DFT results

r2SCAN run on Ra2CmRuO6 (Fm-3m, #225) finished: ΔH_f = -2.58 eV atom⁻¹
r2SCAN run on Ag2In8Sn (P-1, #2) finished: ΔH_f = 0.01 eV atom⁻¹
r2SCAN run on NaSeF5 (Pnma, #62) finished: ΔH_f = -2.18 eV atom⁻¹
r²SCAN+rVV10 run on NaTlIBr (R3m, #160) finished: ΔH_f = -1.19 eV atom⁻¹
r2SCAN run on Zr6GaC4 (Cmcm) finished: ΔH_f = -0.92 eV atom⁻¹
r2SCAN run on Li2O2 (R3m, #160) finished: ΔH_f = -1.45 eV atom⁻¹; vs experimental value: Li2O2 (hexagonal, P63/mmc): formation enthalpy = -632.62 kJ/mol (298 K)
r2SCAN run on Ti4PtIn (C2/m, #12) finished: ΔH_f = -0.45 eV atom⁻¹
r2SCAN run on AgAsSe2 (P4mm, #99) finished: ΔH_f = -0.11 eV atom⁻¹; vs experimental value: AgAsSe2 (phase not stated): formation enthalpy = -54.4 kJ/mol, or -0.141 eV/atom (298 K, EMF)
r2SCAN run on YbPO4 (I41/a) finished: ΔH_f = -3.01 eV atom⁻¹; vs experimental value: YbPO4 (I41/amd): formation enthalpy = -1937 kJ/mol (powder, 298 K, oxide-melt drop solution calorimetry)
r²SCAN+rVV10 run on C13H16Cl3NO7 (P-1, #2) finished: ΔH_f = -0.45 eV atom⁻¹
r²SCAN+U run on Cs3Np2Cl9 (R-3c, #167) finished: ΔH_f = -2.39 eV atom⁻¹
r2SCAN run on YCo2SnC (Cmcm) finished: ΔH_f = -0.26 eV atom⁻¹